Simulation summary

* GeSi$_{2}$ (space group Imm2, orthorhombic), neutral interstitial copper atom (Cu$_\text{i}$), supercell of 30 atoms, under germanium-rich conditions: GGA-PBEsol (remark: doubtful: it includes the strain energy of another functional's geometry) defect formation energy 1.27 eV
* CoCu (space group P-3m1), (10-10) surface, 6.4 Å film: GGA-PBEsol work function 4.83 eV
* Ga$_{2}$NP (space group P3m1, trigonal), carbon-on-phosphorus substitution (CP), on 1 of 9 sublattice sites: revTPSS density of states within about 0.4 eV of the Fermi level 0.101 states/eV per atom
* In$_{3}$PAsSb (space group P3m1, trigonal), (11$\bar{2}$0) face, 6.5 Å thick film: SevenNet-l3i5 (machine-learned potential) surface energy 0.39 J/m2
* ordered GaAs$_{0.5}$Sb$_{0.5}$ (space group P3m1, trigonal), neutral arsenic vacancy defect (VAs), 36-atom host supercell: GGA-PBE mean outward shift of the defect site's first shell of neighbours -0.659 Å, largest shift of a host atom 2.544 Å
* molybdenum(IV) sulfide, antimony-on-sulfur substitution (SbS) in a sheet, 4.17% Sb substitution: GGA-PBEsol net spin moment of the cell 0.999 μB, largest spin moment on one atom 0.109 μB
* ordered TiSi$_{0.5}$Ge$_{0.5}$ (space group C2/m, monoclinic), (100) face, 4.4 Å thick film: PET-MAD-S 1.6 (machine-learned potential) surface energy 1.07 J/m2
* intermetallic LiCuIn$_{4}$ (space group I422, tetragonal), (100) face, 6.7 Å thick film: GGA-PBE theoretical band gap 0.00 eV
* GaSbTe$_{3}$ (space group R3m, rhombohedral), isolated sheet, 3 monolayers: PBE+D3(BJ) mean distance to the nearest neighbour 2.897 Å, height between the outermost atoms 26.57 Å, mean spacing of the layers 9.766 Å
* breithauptite (nickel monoantimonide) (space group P6$_{3}$/mmc, hexagonal): PET-OMat-S (machine-learned potential) volume 17.5 Å³/atom; vs experiment: volume = 17.28 Å³/atom (diffraction)
* beta-gallia (space group C2/m, monoclinic), (100) face, 18.2 Å thick film: SCAN theoretical smallest direct gap 2.510 eV; vs experiment: bulk Ga2O3 (β, C2/m): smallest direct gap = 4.9 eV (ARPES)
* ordered Na$_{0.5}$Li$_{1.5}$S (space group Fd$\bar{3}$m, cubic), neutral interstitial fluorine atom (F$_\text{i}$), 24 atoms per supercell, pure elements as reference: r²SCAN defect formation energy -1.86 eV
* rocksalt zirconium monocarbide (space group Fm$\bar{3}$m, cubic): GGA-PBE volume 13.0 Å³/atom; vs experiment: volume = 12.98 Å³/atom (298 K, diffraction)
* ZrSnS$_{2}$Se$_{2}$ (space group P3m1, trigonal): PBE+D3(BJ) lattice constant a 3.720 Å, lattice constant c 11.80 Å
* TaWSi$_{4}$ (tantalum tungsten silicide) (space group Cmmm, orthorhombic), (010) face, 11.9 Å thick film: GGA-PBEsol mean distance to the nearest neighbour 2.560 Å, distance between the film's outermost nuclei 10.36 Å, shortest distance between two atoms 2.534 Å
* B1 zirconium mononitride, fluorine-on-nitrogen substitution (FN), on 1 of 16 sublattice sites: GGA-PBEsol lattice constant a 4.572 Å, mean distance from the doped site to its 6 nearest neighbours 2.462 Å, change in volume per atom 1.168 %